| Formula | Space group | System | Method | Remark | Highest zone-center phonon [cm⁻¹] | experiment |
|---|---|---|---|---|---|---|
| PbSrHf2O6 | Fm-3m | - | SevenNet-l3i5+D3(BJ) (machine-learned potential) | without LO-TO splitting | 841 | - |
| chalcopyrite CuGaSe2 | I-42d | -1.5% biaxial strain in the (001) plane | PET-OMAD-S+D3(BJ) (machine-learned potential) | without LO-TO splitting | 259 | unstrained CuGaSe2 (I-42d): highest zone-centre phonon 257 cm⁻¹ (polarised infrared reflectivity) |
| LuRu$_{2}$Si$_{2}$ | I4/mmm, no. 139 | cell parameters taken from LaRu$_{2}$Si$_{2}$ | DFT-PBEsol | without LO-TO splitting | 366 | - |
| D019 Ti$_{3}$Ga | - | - | DFT-PBEsol | without LO-TO splitting | 288 | - |
| TaCo$_{2}$Al | P4/mmm, no. 123 | - | SevenNet-l3i5 (machine-learned potential) | doubtful: it relaxed to a cell whose proportions differ from the given one's by over 8%; without LO-TO splitting | 281 | - |
| SnSi2Ge3 | P3m1 | +1% uniaxial strain along [0001], other dimensions held | SevenNet-l3i5 (machine-learned potential) | without LO-TO splitting | 328 | - |
| NaCl-type HfC | - | [001] axis strained uniaxially by +2% | PET-MAD-S 1.6 (machine-learned potential) | without LO-TO splitting | 424 | - |
| HfSnS2Se2 | P3m1 | +1.5% biaxial strain in the (0001) plane | PBE+D3(BJ) | without LO-TO splitting | 318 | - |
| AgAlTe2 | I-42d | +1.5% biaxial strain in the (001) plane | DFT-PBE | without LO-TO splitting | 298 | - |
| ZnAl$_{2}$SnO$_{6}$ | P-3m1, no. 164 | biaxial ε$_{∥}$ = -2%, (0001) plane | PBE+D3(BJ) | without LO-TO splitting | 899 | - |
| HfTaCSi | P4/mmm | - | MACE-MPA-0 (machine-learned potential) | without LO-TO splitting | 426 | - |
| BSb | F-43m, no. 216 | - | DFT (r2SCAN) | without LO-TO splitting | 598 | - |
| ordered CuAl$_{0.5}$Ga$_{0.5}$O$_{2}$ | P-3m1, no. 164 | - | DFT-PBEsol | without LO-TO splitting | 780 | - |
| Ti$_{4}$Ta$_{4}$CN$_{7}$ | Amm2, no. 38 | - | MACE-MPA-0 (machine-learned potential) | without LO-TO splitting | 633 | - |
| rock-salt YN | Fm-3m, no. 225 | [110] axis strained uniaxially by +1.6% | DFT-PBE | without LO-TO splitting | 197 | - |
| layered perovskite Cs$_{3}$Sb$_{2}$Br$_{9}$ | - | [1-100] axis strained uniaxially by +2% | DFT-PBE | without LO-TO splitting | 197 | unstrained Cs3Sb2Br9 (trigonal layered halide perovskite, P-3m1): highest zone-centre phonon 210.9 cm⁻¹ (powder, Raman scattering) |
| ZnTe | F-43m | - | DFT-PBEsol | without LO-TO splitting | 182 | highest zone-centre phonon 177 cm⁻¹ (zinc blende, single crystal, 300 K, off-resonance Raman) |
| PtNi2Sn | Fm-3m | - | SevenNet-l3i5 (machine-learned potential) | without LO-TO splitting | 192 | - |
| ordered Ge$_{0.75}$Sn$_{0.25}$ | P-3m1, no. 164 | biaxial ε$_{∥}$ = +0.8%, (0001) plane | DFT-PBEsol | without LO-TO splitting | 252 | - |
| TaIrCoAl | P4mm, no. 99 | - | DFT-PBEsol | without LO-TO splitting | 352 | - |
| HgPbTe2 | P4/mmm | - | vdW-DF2 | without LO-TO splitting | 69 | - |
| rock-salt CsBr | Fm-3m, no. 225 | - | DFT-PBEsol | without LO-TO splitting | 72 | CsBr (Pm-3m): highest zone-centre phonon 76.39 cm⁻¹ (measured phonon dispersion) |
| ordered FeGe$_{0.5}$Si$_{0.5}$ | P-6m2, no. 187 | - | MACE-MPA-0 (machine-learned potential) | without LO-TO splitting | 370 | - |
| Cu4ICl3 | P-43m | -3% biaxial strain in the (111) plane | MACE-MPA-0 (machine-learned potential) | without LO-TO splitting | 209 | - |